Crystal  Symmetry  Case  measured  Method  Mean atomic volume [Å3/atom]
LuNi5  P6/mmm  +2.4% biaxial strain in the (11-20) plane  unstrained LuNi5 (P6/mmm): volume = 13.39 Å³/atom (diffraction)  MACE-MPA-0 (machine-learned potential)  13.7
HfTi3O8  Imm2  -  -  PBE+U  11.4